Simulation summary

PBEsol gives BaCoLa<sub>2</sub> in R3m a lowest zone-centre optic mode frequency (negative when imaginary) of 26.53 cm-1.

HSE06 gives gallium substituting for germanium in Cu<sub>2</sub>GePd<sub>6</sub> in C2/m (1 in 4) an energy of substitution of -0.44 eV.

SevenNet-l3i5 (machine-learned potential) gives a (100)-oriented surface of strontium orthogermanate (Sr<sub>2</sub>GeO<sub>4</sub>) in P2<sub>1</sub>/m (10.8 Å film) a surface energy γ of 0.59 J m-2.

PBEsol gives ScNiAl5 in P4/mmm a mean atomic volume of 15.9 Å3/atom.

PBEsol predicts that MgO<sub>4</sub>V<sub>2</sub> in I4<sub>1</sub>/amd has a DOS within ~0.4 eV of E<sub>F</sub> of 0.647 states/eV per atom and a largest atomic spin magnetic moment of 1.361 Bohr magnetons. When MgO4V2 (I41/amd) is measured, the ordered moment is 0.7 μB (for V, neutron diffraction).

PBEsol predicts that AgBaInP<sub>2</sub> in C2/m has an enthalpy of formation of -0.49 eV per atom.

r2SCAN+rVV10 gives HfZr7O4 in Cm an enthalpy of formation of -2.01 eV per atom.

r2SCAN+rVV10+SOC gives a (100)-oriented surface of Ag<sub>3</sub>BaSn in I4mm (5.0 Å film) (remark: doubtful: it includes the strain energy of another functional's geometry) a surface energy γ of 0.85 J m-2.

r2SCAN gives antimony substituting for germanium in Ge<sub>3</sub>Mg<sub>8</sub>Si in Pm-3m (1 in 6) a unit-cell edge length a of 6.395 Å, a ⟨d⟩ from the doped site to its 8 NNs of 2.912 Å and a relative change in volume per atom of 2.290 %.

HISS gives MoN<sub>6</sub>TaW<sub>4</sub> in P3m1 a DOS within ~0.4 eV of E<sub>F</sub> of 0.541 states/eV per atom.

MACE-MPA-0 (machine-learned potential) predicts that Al4Si2SeS in I-4 has a bulk elastic modulus of 76 GPa.

PBEsol+SOC gives a (11-20)-oriented surface of Co<sub>3</sub>Ni<sub>2</sub> in R-3m (3.7 Å film) a WF of 4.55 eV.

HSEsol predicts that tungsten substituting for titanium in Nb<sub>5</sub>Ti in C2/m (1 in 4) has a DOS within ~0.4 eV of E<sub>F</sub> of 1.153 states/eV per atom.

r2SCAN predicts that VMoPd4 in P4/mmm has a unit-cell edge length a of 2.730 Å, a length of lattice vector c of 11.78 Å, a ρ<sub>calc</sub> of 10.83 g/cc, a nearest-neighbor distance averaged over all atoms of 2.694 Å and an average distance from Mo to its 12 nearest neighbors of 2.743 Å.

optPBE-vdW predicts that an atomically thin sheet of Hf<sub>3</sub>S<sub>2</sub>Se<sub>6</sub>Ti in C2/m (1 layer) (remark: doubtful: it includes the strain energy of another functional's geometry) has an enthalpy of formation of -1.32 eV per atom.

PBEsol predicts that a (010)-oriented surface of double perovskite Ca<sub>2</sub>O<sub>6</sub>OsSc (11.2 Å film) (remark: not the ground state) has a magnetic moment of 0.30 μB per atom.

optB88-vdW gives calcium substituting for yttrium in M'-yttrium tantalate in P2/c (1 in 4) (remark: doubtful: it includes the strain energy of another functional's geometry) an energy of substitution of 4.03 eV.

PBEsol predicts that Mg<sub>4</sub>Rh<sub>5</sub>Sc in P4/mmm has a G<sub>VRH</sub> of 65.13 GPa, a Young's modulus E in the Hill approximation of 167.7 GPa, a single-crystal elastic constant C11 of 203.6 GPa, a single-crystal elastic constant C12 of 97.37 GPa, a single-crystal elastic constant C13 of 95.90 GPa and a single-crystal elastic constant C33 of 198.3 GPa.

HSE06 gives a (110)-oriented surface of cesium potassium antimonide (CsK<sub>2</sub>Sb) in Fm-3m (12.1 Å film) a surface energy γ of 0.26 J m-2.

r2SCAN+D3(BJ) gives the (100) surface of InGa2Al2P5 in I-4m2 (5.9 Å film) an electron affinity χ of 5.05 eV.

rev-vdW-DF2 predicts that neutral molybdenum on the selenium site (site 3 of 5) in Mo<sub>4</sub>S<sub>2</sub>Se<sub>5</sub>Te in P3m1 (36-atom cell, from the pure elements) has a defect formation enthalpy ΔH<sub>f</sub> of 4.48 eV.

HSE06 predicts that a (010)-oriented surface of BaBrHO in Pnma (8.6 Å film) has a computed E<sub>g</sub> of 5.38 eV.

r2SCAN gives gallium substituting for silicon (12-fold site) in C49 titanium disilicide in Cmcm (1 in 36) a DOS within ~0.4 eV of E<sub>F</sub> of 0.257 states/eV per atom.

r2SCAN gives In<sub>4</sub>Lu<sub>3</sub>O<sub>2</sub>Sc<sub>4</sub>Y in Amm2 an enthalpy of formation of -1.33 eV per atom.